First-principles data

TPSS predicts that rhombohedral cesium rhenium chloride (CsReCl₆) in R3̄m, #166 (remark: doubtful: it includes the strain energy of another functional's geometry) has a formation energy of -0.98 eV/atom.
DFT-PBEsol gives monoclinic lithium aluminum oxide in Cm, #8 a calculated band gap of 3.64 eV.
MACE-MPA-0 (machine-learned potential) gives cubic Co₇Ag intermetallic in Fm3̄m, #225 a lowest optical phonon at the zone centre (negative if imaginary) of 73.03 cm⁻¹.
DFT-r2SCAN predicts that cubic HfZrRuCo intermetallic in F4̄3m, #216 has a magnetic moment of 0.27 μB/atom.
DFT-HSE06 predicts that LiY2RuO6 in C2/m (at 10 GPa) has a largest spin moment on one atom of 2.126 μB.
r2SCAN+SOC gives monoclinic Nb₄Co₃Ni₃Cu₂ intermetallic in Pm, #6 (-1.6% biaxial strain in the (001) plane) a density of states within about 0.4 eV of the Fermi level of 1.136 states/eV per atom.
r2SCAN-L gives zinc-blende ZnSe in F-43m (started as zinc blende) a calculated band gap of 1.60 eV. When it is measured, the band gap is 2.6 eV (0 K).
DFT-r2SCAN predicts that CdZn6Se7 in R3m (+1.5% biaxial strain in the (0001) plane, other dimensions held) has a calculated band gap of 1.39 eV.
WC gives cubic VAu₃ intermetallic in Pm3̄m, #221 (spins up-up-down-down) a calculated band gap of 0.00 eV.
DFT-HSE06 gives Y2Sc2InN5 in Imm2 an onset of strong absorption (10 per μm) of 2.660 eV, a reflectance at 589 nm of 26.03 %, a refractive index at 589 nm of 3.083, an extinction coefficient at 589 nm of 0.027, a refractive index at 193 nm of 2.460 and an extinction coefficient at 193 nm of 1.333.
SevenNet-l3i5 (machine-learned potential) predicts that monoclinic TaW₂Mo₈ intermetallic in C2/m, #12 has a lowest optical phonon at the zone centre (negative if imaginary) of 95.84 cm⁻¹.
r2SCAN+D3(BJ) predicts that trigonal H₂Hg₂O₃ in P3̄m1, #164 has a volume of 11.9 Å³/atom.
DFT-PBEsol gives NaLi3Nb4O12 in Im-3m (remark: doubtful) a hole mass (harmonic mean over directions) of 1.607 m_e.
DFT-PBEsol gives tetragonal tungsten ruthenium cobalt silicide (WRu₃CoSi₅) in P4mm, #99 (remark: without LO-TO splitting) a highest zone-center phonon of 455 cm-1.
GAM gives monoclinic lanthanum nickel gallium oxide (La₂NiGaO₆) in C2/m, #12 (spins alternating (110) planes) a magnetic moment of 0.00 μB/atom.
r2SCAN+rVV10 predicts that Ba2CrNbO6 in Fm-3m (remark: not the ground state) has an electron effective mass of 0.60 m_e.
DFT-r2SCAN gives tetragonal gadolinium nickel phosphide (GdNi₂P₂) in I4/mmm, #139 (-0.8% uniaxial strain along [100]) a density of states within about 0.2 eV of the Fermi level of 0.302 states/eV per atom, a spin polarisation near the Fermi level of 1.32 % and a largest spin moment on one atom of 6.780 μB.
OFR2 gives monoclinic Cl₆GeMn₂ in C2/m, #12 (spins up-up-down-down) a magnetic moment of 0.00 μB/atom.
DFT-PBEsol gives orthorhombic VCo₅Ga₆ intermetallic in Immm, #71 (+3% biaxial strain in the (010) plane) a magnetic moment of 0.25 μB/atom.
DFT-PBEsol gives Sn2TiO4 in P42/mbc a volume of 15.2 Å³/atom.
r2SCAN+D3(BJ) predicts that tetragonal Br₂O in I4₁/amd, #141 (at 0.5 GPa) has a lattice constant a of 7.800 Å, a lattice constant c of 9.039 Å, a density of 4.246 g/cm³, a mean distance to the nearest neighbour of 1.889 Å and a mean distance from the Br site to its first shell of neighbours of 1.889 Å.
MACE-MPA-0 (machine-learned potential) predicts that ZrW2TaC4 in C2/m has a volume of 11.3 Å³/atom.
PET-OMat-S (machine-learned potential) gives trigonal magnesium niobium oxide (Mg₃Nb₆O₁₁) in P3̄m1, #164 (-0.75% biaxial strain in the (10-10) plane) a volume of 12.1 Å³/atom. In experiments on unstrained Mg3Nb6O11 (P-3m1), the volume is 11.80 Å³/atom (diffraction).
DFT-r2SCAN predicts that MgHg5Te6 in P3m1 has a formation energy of -0.33 eV/atom.
DFT-PBEsol gives rhombohedral ordered Na₀.₅Li₀.₅CaCl₃ in R3, #146 a calculated band gap of 5.63 eV.
DD-RSH-CAM gives monoclinic carbon tetrabromide in C2/c, #15 a calculated smallest direct gap of 5.615 eV.
DFT-HSE06 predicts that orthorhombic Cs₂S₂Se in Cmc2₁, #36 (-2% uniaxial strain along [001]) has a calculated band gap of 2.23 eV.
PBEsol+U+D4 predicts that monoclinic potassium plutonium chloride (K₂PuCl₆) in C2/m, #12 (remark: doubtful) has an electron effective mass of 3.96 m_e.
WC predicts that tetragonal WNi₃ intermetallic in P4/mmm, #123 has a density of states within about 0.2 eV of the Fermi level of 1.396 states/eV per atom and a mean Fermi velocity of 2.426 10⁵ m/s.
DFT-r2SCAN gives trigonal niobium tungsten aluminum carbide (Nb₃WAl₂C₂) in P3m1, #156 a volume of 14.2 Å³/atom.
BLYP predicts that orthorhombic Au₉Zn₂Cu intermetallic in Cmmm, #65 has a density of states within about 0.4 eV of the Fermi level of 0.280 states/eV per atom.
TM gives Heusler AlCu₂Ti (-1.2% biaxial strain in the (111) plane) a density of states within about 0.2 eV of the Fermi level of 0.411 states/eV per atom and a mean Fermi velocity of 5.101 10⁵ m/s.